Computed values

HSE06 gives NbSi₃CGe₃ (#38) a ΔE_f of 0.32 eV per atom.

MN12-SX predicts that In₄Al₂AsPSb₄ (#5) has a theoretical lowest direct bandgap of 0.362 eV.

LDA gives ZnY₃N (#47) a volume of 20.1 Å3/atom.

PBEsol predicts that NaLi₂ScP₂ (#164) (remark: without LO-TO splitting) has a highest phonon wavenumber at q = 0 (without LO–TO splitting) of 494 cm-1.

LDA gives Sn₂GeSe₆ (#148) a theoretical lowest direct bandgap of 0.441 eV.

HSE06 predicts that SnPbTi2O6 (I4mm) has a volume of 13.5 Å3/atom.

PET-MAD-S 1.6 (machine-learned potential) predicts that Mg₂ZnC₃N₆ (#12) (pressurized to 16 GPa) has a volume of 9.3 Å3/atom.

HSE06 predicts that La₂Se₃ (#167) has a theoretical lowest direct bandgap of 3.208 eV. When La2Se3 (I-43d) is measured, the band gap is 2.3 eV.

OFR2 gives LaPt₂AgSi₂ (#164) (remark: doubtful: it includes the strain energy of another functional's geometry) a ΔE_f of -0.78 eV per atom.

r2SCAN predicts that MgGeO3 (R32) has a bulk modulus B of 199 GPa. When MgGeO3 (ilmenite, R-3) is measured, the bulk modulus is 187 GPa (cubic-anvil XRD).

TASK gives ZnHfN₂ (#166) a m_e* of 0.55 m_e.

optB88-vdW gives Fr₂MoAgCl₆ (#225) a maximum spin magnetic moment on a single atom of 2.509 Bohr magnetons.

r2SCAN predicts that high-pressure δ-V₂O₅ (biaxially strained by +1.5% in the (010) plane) has a maximum first-shell bond length around oxygen of 1.795 Å and an out-of-plane strain normal to (010) of -1.126 %.

PET-MAD-S 1.6+D3(BJ) (machine-learned potential) gives ordered Cs₀.₂Rb₀.₈F (#12) a bulk modulus B of 31 GPa.

PBEsol predicts that Ba₂SnPbO₆ (#12) (remark: without LO-TO splitting) has a highest phonon wavenumber at q = 0 (without LO–TO splitting) of 661 cm-1.

HSE06 gives V2TaSn (Cmcm) (-1.5% biaxial strain in the (001) plane) a volume of 15.8 Å3/atom.

PBEsol predicts that Cu₇Ge (#225) (applied [110]–[001] shear of +2.25%) has a λ_e-ph of 0.184 and an electron MFP at 300 K of 20.10 nm.

LDA gives Sr2TaNO3 (Cmcm) (-3.6% biaxial strain in the (010) plane) a theoretical lowest direct bandgap of 0.708 eV.

r2SCAN predicts that D022 VPd₃ has a volume of 14.5 Å3/atom. When it is measured, the volume is 14.34 Å³/atom (diffraction).

PET-OMAD-S (machine-learned potential) predicts that HgZn₂Te₃ (#156) (applied [11̄00]–[112̄0] shear of +2.4%) (remark: without LO-TO splitting) has a highest phonon wavenumber at q = 0 (without LO–TO splitting) of 184 cm-1.

PBEsol predicts that Ti₂Ta₂Ru (#139) (lattice fixed to that of Ti₂Mo₂Ru) has a density of states within about 0.2 eV of the Fermi energy of 1.019 states/eV per atom.

HSE06 predicts that CdAl₄P₄Te (#160) (uniaxial strain ∥ [112̄0]: -1%) has a theoretical band gap of 0.75 eV.

MS-B86bl predicts that LaBiO₄ (#88) has a m_e* of 0.47 m_e.

vdW-DF-cx predicts that Au₂SnSb (#160) (remark: doubtful: it includes the strain energy of another functional's geometry) has a ΔE_f of 0.06 eV per atom.

PET-OMat-S (machine-learned potential) gives MgAgAs-type TiPtGe (biaxially strained by -0.8% in the (001) plane) a lowest zone-centre optic mode frequency (negative when imaginary) of 190.5 cm-1.

r2SCAN predicts that SrYAuSTe2 (Cmcm) has a volume of 27.7 Å3/atom.

LDA+U gives FeVF₆ (#225) (lattice fixed to that of FeNbF₆) (remark: doubtful: the cells may be in different spin or electronic states, so their differences needn't come from the stated change) a magnetization M of 0.86 μB per atom.

HSE06 gives Sc₂VC₂ (#15) a theoretical band gap of 0.00 eV.

r2SCAN predicts that Mg₄SiGeO₈ (#156) (remark: without LO-TO splitting) has a highest phonon wavenumber at q = 0 (without LO–TO splitting) of 953 cm-1.

PET-OMat-S+D3(BJ) (machine-learned potential) gives Ba2TcH7 (Cm) (remark: without LO-TO splitting) a highest phonon wavenumber at q = 0 (without LO–TO splitting) of 1922 cm-1.

PBEsol predicts that ScAg2In (Fm-3m) has a λ_e-ph of 0.334 and an electron MFP at 300 K of 7.973 nm.

HSE06 gives Ga₂Al₂N₃As (#8) a density of states within about 0.2 eV of the Fermi energy of 0.036 states/eV per atom.